DFT results

GeS, two-dimensional crystal by WC -> electron effective mass 0.17 m_e
lithium manganese vanadium oxide (Li2MnV2O7) [Cmcm, No. 63] by PBE+U -> formation energy -2.27 eV/atom
As5Ga4In3N2 [R3m, No. 160] by DFT-r2SCAN -> mass per unit volume 5.653 g/cm³, average nearest-neighbor distance 2.300 Å, unit-cell edge length a 3.921 Å, c-axis length 67.92 Å, mean distance d_avg of the 4 nearest atoms from the N site 2.230 Å
GeSnO4 [Cmmm] by B3LYP -> theoretical bandgap energy 3.07 eV
ordered WSe0.25Te1.75 [P3m1, No. 156] by DFT-PBE (remark: doubtful) -> electron effective mass 0.52 m_e
SnScSbTe4, sheet by DFT-HSE06 (remark: doubtful: the step to a band edge, which was taken from another method's bands, may not hold here) -> theoretical minimum direct band gap 0.652 eV
Ge7Si4Sn3 [R3m, No. 160], (0001) in-plane biaxial strain of +0.5% by GFN1-xTB (tight binding) -> cell volume per atom 25.2 Å³/atom
WC-type NNb, (10-10) in-plane biaxial strain of -1.2% by DFT-PBE -> cell volume per atom 10.7 Å³/atom [expt.: unstrained NNb (P-6m2): volume = 10.44 Å³/atom (diffraction)]